First-principles data

Ca2MgCdO4 (calcium magnesium cadmium oxide) [Cmmm, no. 65]
functional: DFT (PBEsol)
calculated band gap: 1.94 eV

SnMoGe2 (tin molybdenum germanide) [Pmc21, no. 26], constrained to the SnPbGe2 lattice
functional: hybrid DFT (HSE06)
calculated band gap: 0.00 eV

Au2ZnSiTe4 [I-4]
functional: PBEsol+SOC
remark: doubtful: the gap is so narrow that the bands may be crossed or inverted
calculated band gap: 0.02 eV

Sc3VO6 (scandium vanadium oxide) [R3, no. 146]
functional: hybrid DFT (HSE06)
remark: doubtful
calculated band gap: 3.00 eV

SrAl2S4 (strontium aluminum sulfide) [I422, no. 97]
functional: DSH
calculated band gap: 5.86 eV

GaS (gallium sulfide) [R-3m, no. 166]
functional: r²SCANh
calculated band gap: 2.52 eV
experiment: GaS (3-layer polytype, R-3m): band gap = 2.55 eV (film, room-temperature photoluminescence)

ordered Ca0.5Ba0.5Se [R-3m, no. 166]
functional: hybrid DFT (HSE06)
calculated band gap: 2.77 eV

ZnAg2SiS4 [Pmn21]
functional: hybrid DFT (HSE06)
calculated band gap: 2.58 eV
experiment: ZnAg2SiS4 (Pc): optical gap = 3.28 eV (at an unstated temperature, by diffuse reflectance spectroscopy)

MgCa2F6 (magnesium calcium fluoride) [P-31m, no. 162], +1.5% uniaxial deformation along [0001]
functional: N12-SX
calculated band gap: 9.30 eV

Al3As2Sb [P3m1, no. 156]
functional: hybrid DFT (HSE06)
calculated band gap: 1.36 eV

ZnO [F-43m], +0.8% biaxial strain in the (110) plane
functional: vdW-DF2
calculated band gap: 0.57 eV
experiment: unstrained ZnO (zinc blende, F-43m): band gap = 3.27 eV

Ca2H2O2ClBr [P3m1, no. 156]
functional: DSH
calculated band gap: 7.40 eV

Zr-Ag-Pd-Al compound Zr3Ag2PdAl3 [P-62m, no. 189], constrained to the Zr3Rh2PdAl3 lattice
functional: DFT (r2SCAN)
calculated band gap: 0.00 eV

SrPbHf2S4O2 [Imm2, no. 44]
functional: hybrid DFT (HSE06)
calculated band gap: 2.15 eV

ScCa2BiO6 (scandium calcium bismuth oxide) [R3, no. 146]
functional: DFT (r2SCAN)
calculated band gap: 2.82 eV

Ru-Ni-Ag-Al compound RuNiAgAl2 [I4mm, no. 107], +1.5% (001) biaxial strain
functional: optB86b-vdW
calculated band gap: 0.00 eV

RbNbS3 (rubidium niobium sulfide) [Cmc21, no. 36]
functional: r²SCAN0
calculated band gap: 1.49 eV

V6InSb (vanadium indium antimonide) [Pm-3, no. 200]
functional: HSEsol+SOC
calculated band gap: 0.00 eV

ScAlO3 (scandium aluminum oxide) [P21/m, no. 11], -3% (100) biaxial strain
functional: hybrid DFT (HSE06)
calculated band gap: 6.68 eV

Sc-Zr-Cu compound Sc3ZrCu2 [P4/mmm, no. 123], -2.4% (001) biaxial strain
functional: DFT (r2SCAN)
calculated band gap: 0.00 eV

AgPN2 [I-42d, no. 122], at a pressure of 8 GPa
functional: ωB97X
calculated band gap: 8.73 eV

ZnCdS2 [P-4m2]
functional: hybrid DFT (HSE06)
calculated band gap: 2.54 eV

VW2 [I4/mmm], +3% shear strain between [001] and [110]
functional: rev-vdW-DF2
calculated band gap: 0.00 eV

MoN [P63/mmc], +0.5% uniaxial strain along [0001]
functional: HSE12s
calculated band gap: 0.00 eV
experiment: unstrained MoN (phase not stated): band gap = 0 eV (a metal, no gap)

IrCuZn4Si2 (iridium copper zinc silicide) [P-6m2, no. 187]
functional: hybrid DFT (HSE06)
calculated band gap: 0.00 eV

Ca5VO6 (calcium vanadium oxide) [C2/m, no. 12], -1% uniaxial deformation along [010]
functional: MVS
remark: not the ground state
calculated band gap: 1.42 eV

CaMnCr4Se8 (calcium manganese chromium selenide) [F-43m, no. 216]
functional: DFT (r2SCAN)
calculated band gap: 0.91 eV

Sr2RuZnO6 (strontium ruthenium zinc oxide) [I4/m, no. 87]
functional: PBEsol+DMFT
calculated band gap: 0.00 eV

ZrGeO4 [Cmmm, no. 65], +1.6% (010) biaxial strain
functional: DFT-LDA
calculated band gap: 1.02 eV

SnPt3S6Se2 [P3m1]
functional: rev-vdW-DF2
calculated band gap: 0.32 eV

Mg2BeHgZn2Te3S3 [P1, no. 1]
functional: DFT (PBEsol)
calculated band gap: 1.21 eV

SbNSe [P21/c, no. 14]
functional: sX-LDA
remark: doubtful: the cell isn't fully relaxed
calculated band gap: 1.39 eV